First-principles data

wurtzite GaN / DFT (PBEsol) / single-crystal elastic constant C33 380.9 GPa / single-crystal elastic constant C44 91.08 GPa / ν (Hill average) 0.262 / empirically estimated Vickers hardness 16.12 GPa / isotropic aggregate V_P 7.356 km s⁻¹ / transverse elastic wave velocity in the polycrystal 4.181 km s⁻¹ [experiment: C33 = 398 GPa (wurtzite, single crystal, bulk), C44 = 105 GPa (wurtzite, single crystal, bulk), Poisson's ratio = 0.18 (single crystal, 298 K), Vickers hardness = 12 GPa (295 K), longitudinal speed of sound = 7.799 km/s (single crystal, average of measured single-crystal elastic constants), transverse speed of sound = 4.444 km/s (single crystal, average of measured single-crystal elastic constants)]